Calculated properties

r2SCAN+U predicts that FeO [P21/c] has a maximum on-site magnetic moment of 3.30 Bohr magnetons, a magnetization of 0.00 T and an energy by which FM order is favored over the best competing order of -71.4 meV per magnetic atom. In the lab, FeO (Fm-3m) shows an ordered moment of 4.03 μB (for Fe, for the composition Fe₀.₉₉O, at 8 K, by neutron diffraction, on a powder).
r2SCAN gives LiTi2Co2Rh4Sn3 [P-3m1] a crystallographic density Dx of 9.24 g/cm3, an energy above the convex hull of competing phases of 12 meV/atom, a cohesive energy Ec of 4.91 eV per atom and a DOS at EF of 0.23 per eV per atom.
r2SCAN predicts that Mg3PN [Pm-3m] has a crystallographic density Dx of 2.74 g/cm3, an energy above the convex hull of competing phases of 14 meV/atom and a cohesive energy Ec of 3.54 eV per atom.
r2SCAN predicts that Zn4MoN4 [P21] has a crystallographic density Dx of 6.07 g/cm3, an energy above the convex hull of competing phases of 38 meV/atom, a cohesive energy Ec of 3.69 eV per atom and a DOS at EF of 0.03 per eV per atom.
r2SCAN+rVV10 gives PtGa2SiS6 [C2/m] a crystallographic density Dx of 4.70 g/cm3, an energy above the convex hull of competing phases of 63 meV/atom and a cohesive energy Ec of 4.22 eV per atom.
r2SCAN+rVV10 gives Zn2S3 [C2221] a formation energy per atom of -0.71 eV per atom.
r2SCAN+rVV10 predicts that AlSbSiO6 [P312] has a crystallographic density Dx of 5.56 g/cm3, an energy above the convex hull of competing phases of 67 meV/atom and a cohesive energy Ec of 5.70 eV per atom.
r2SCAN predicts that Ni4Pd3Cu [P4/mmm] has an average volume per atom of 12.4 A^3/atom.
r2SCAN predicts that Mn3Zn [P4/mmm] has a maximum on-site magnetic moment of 3.81 Bohr magnetons, a magnetization of 0.78 T, an abs(P(EF)) of 34 % and an energy by which FM order is favored over the best competing order of -115 meV per magnetic atom.
r2SCAN+rVV10 predicts that Bi2CuInO6 [P1] has a maximum on-site magnetic moment of 0.54 Bohr magnetons, a magnetization of 0.00 T and an energy by which FM order is favored over the best competing order of -117 meV per magnetic atom.
r2SCAN+U gives Co3TaO6 [R3] a bulk modulus B of 186 GPa.
the RPA on the volume (on r2SCAN's orbitals) gives NaFeO3 [Cmcm] a RPA atomic volume of 9.94 A^3/atom.
r2SCAN predicts that Ga2TiO2 [Cm] has an average volume per atom of 15.1 A^3/atom.
r2SCAN predicts that BaZnAl2S5 [P21] has a crystallographic density Dx of 3.17 g/cm3 and a cohesive energy Ec of 4.34 eV per atom.
r2SCAN predicts that NaSr2AsI2 [P-3m1] has a formation energy per atom of -1.63 eV per atom.
r2SCAN+rVV10 predicts that scandium phosphide [P63/mmc] has a bulk modulus B of 81 GPa.
r2SCAN+U gives MnScTiO5 [Cmc21] a crystallographic density Dx of 3.92 g/cm3 and an energy above the convex hull of competing phases of 39 meV/atom.
r2SCAN predicts that Fe4Ge3 [P-4m2] has a formation energy per atom of 0.01 eV per atom.
diffusion Monte Carlo on cohesion (with LDA's fixed nodes) predicts that BaB5O7N [P21] has a diffusion Monte Carlo cohesive energy of 6.67 eV per atom.
r2SCAN gives vanadium(III) sulfide [C2/c] a net magnetic moment μ of 0.80 Bohr magnetons per atom.
r2SCAN gives Sc2IrO6 [P42/mnm] an average volume per atom of 11.7 A^3/atom.
r2SCAN predicts that Bi3Th4PaO15 [R3m] has a shear modulus of elasticity of 63 GPa and an elastic modulus of 162 GPa.
r2SCAN gives a (211) slab of Y2FeRu [I4/mmm] a WF of 3.17 eV.
r2SCAN gives YSbSe [P4/nmm] an average volume per atom of 25.4 A^3/atom.